DFT results

W2MoGeSi5 (Cm), neutral Mo-on-W antisite (Mo_W) (next to 3 Ge and 7 Si), 27-atom supercell, elemental reference states | r2SCAN meta-GGA | E_form -0.5 eV
PbSnSe2 (R-3m), substitutional Sb on the Sn site (Sb_Sn), site fraction 1/7 | GGA-PBE (remark: doubtful) | energy of substitution 0.6 eV
WS2 (P63/mmc), two-dimensional structure, 1-layer | MACE-MPA-0+D3(BJ) (machine-learned potential) | formation energy from the elements -0.9 eV atom⁻¹
Pb2SSe (R-3m) | GGA-PBEsol (remark: doubtful: it includes the strain energy of another functional's geometry) | formation energy from the elements -0.5 eV atom⁻¹
fluorite CaF2, neutral native F interstitial (F_i), supercell of 24 atoms | r2SCAN+D4 | M_tot per cell 1 Bohr magnetons | largest single-site spin moment (m_max) 0.439 Bohr magnetons
rhombohedral BN | non-SCC DFTB+LJ (tight binding) | computed band gap Eg 4.0 eV; vs experiment: optical gap 5.95 eV (3-layer polytype, 8 K, micro-photoluminescence)
WMoTe4 (C2/m), two-dimensional structure, 1-layer | DFT-LDA | ionization energy 5.0 eV
TaWS4 (C2/m), two-dimensional structure, 1-layer | PBE+D3(BJ) | computed band gap Eg 0.0 eV
oP10-FeB4 (010), 10.5 Å thick | r2SCAN meta-GGA (remark: doubtful: it includes the strain energy of another functional's geometry) | surface energy per unit area 3.7 J m-2
GaAl2PAs2 (P3m1) | r2SCAN meta-GGA (remark: doubtful: it includes the strain energy of another functional's geometry) | formation energy from the elements -0.6 eV atom⁻¹
InGa2As2Sb (P3m1), substitutional Te on the As site (Te_As) (next to 1 Ga and 3 In), 12.5% Te-doped | DFT-LDA | density of electronic states g(E) within roughly 0.4 eV on either side of the Fermi level 0.133 states/eV per atom
NaLiTaNbS6 (R3) | DFT-LDA | effective mass of electrons 0.54 m_e